{"compound": "Tm2S3 (thulium(III) sulfide)", "space_group": "Ia-3, cubic", "method": "DFT-PBEsol", "cell parameter a [Å]": 12.375, "experimental value": "a = 12.449 Å (θ, Mn2O3 type)"}
{"compound": "Ba2B10O17", "space_group": "P-1", "method": "vdW-DF3-opt2", "cell parameter a [Å]": 6.720, "cell length b [Å]": 9.818, "cell parameter along the c axis [Å]": 9.982, "unit-cell parameter α [deg]": 77.19, "lattice angle β [deg]": 83.36, "unit-cell parameter γ [deg]": 73.68}
{"compound": "Na2O (sodium oxide)", "space_group": "Fm-3m, cubic", "method": "RPBE", "cell parameter a [Å]": 5.694, "experimental value": "a = 5.55 Å (295 K)"}
{"compound": "H3PO4 (phosphoric acid)", "space_group": "P21/c, monoclinic", "method": "vdW-DF2", "cell parameter a [Å]": 5.855, "cell length b [Å]": 4.903, "cell parameter along the c axis [Å]": 11.751, "lattice angle β [deg]": 94.58}
{"compound": "rock-salt tin telluride", "space_group": "Fm-3m, cubic", "method": "optB88-vdW", "cell parameter a [Å]": 6.415, "experimental value": "a = 6.32 Å (rock salt)"}
{"compound": "Ba4Cu3Ge20", "space_group": "Pm-3n, cubic", "method": "DFT-PBEsol", "cell parameter a [Å]": 10.618, "experimental value": "a = 10.676 Å (diffraction)"}
{"compound": "hexagonal Mn5Si3", "space_group": "P63/mcm", "method": "optB88-vdW", "cell parameter a [Å]": 6.778, "cell parameter along the c axis [Å]": 4.644, "experimental value": "a = 6.91, c = 4.81 Å (hexagonal D8_8, 300 K)"}
{"compound": "Eu2W3O12", "space_group": "C2/c", "method": "HSE06+D3", "remark": "D3 may have made this false", "cell parameter a [Å]": 7.630, "cell length b [Å]": 11.338, "cell parameter along the c axis [Å]": 11.352, "lattice angle β [deg]": 109.48}
{"compound": "A15 Nb3Ir", "method": "BLYP", "cell parameter a [Å]": 5.232, "experimental value": "a = 5.135 Å (A15)"}
{"compound": "bixbyite gadolinium oxide", "method": "PBE+D3", "cell parameter a [Å]": 10.780, "experimental value": "a = 10.813 Å"}
{"compound": "γ-copper(I) bromide", "method": "B3LYP", "cell parameter a [Å]": 5.844, "experimental value": "a = 5.68 Å (cubic)"}
{"compound": "Ba4B11O20F", "space_group": "Cmc21", "method": "DFT-PBEsol", "cell parameter a [Å]": 18.858, "cell length b [Å]": 10.678, "cell parameter along the c axis [Å]": 8.620, "experimental value": "a = 18.811, b = 10.715, c = 8.603 Å (296 K, diffraction, on the paper's own axes)"}
{"compound": "Heusler Ru2MnGa", "space_group": "Fm-3m, cubic", "method": "vdW-DF-cx", "cell parameter a [Å]": 5.927, "experimental value": "a = 5.992 Å (L21, 298 K)"}
{"compound": "HgCl2 (mercuric chloride)", "space_group": "Pnma, orthorhombic", "method": "DFT-PBE", "remark": "it relaxed far from the starting structure", "cell parameter a [Å]": 14.070, "cell length b [Å]": 6.800, "cell parameter along the c axis [Å]": 4.264, "experimental value": "a = 12.735, b = 5.963, c = 4.325 Å (diffraction, on the paper's own axes)"}
{"compound": "HgF (mercurous fluoride)", "space_group": "I4/mmm, tetragonal", "method": "OFR2", "cell parameter a [Å]": 3.654, "cell parameter along the c axis [Å]": 10.920, "experimental value": "a = 3.66, c = 10.9 Å (calomel type (D3_1))"}
{"compound": "C54 titanium disilicide", "method": "DFT-r2SCAN", "cell parameter a [Å]": 4.777, "cell length b [Å]": 8.228, "cell parameter along the c axis [Å]": 8.523, "experimental value": "a = 4.8, b = 8.268, c = 8.552 Å (diffraction, on the paper's own axes)"}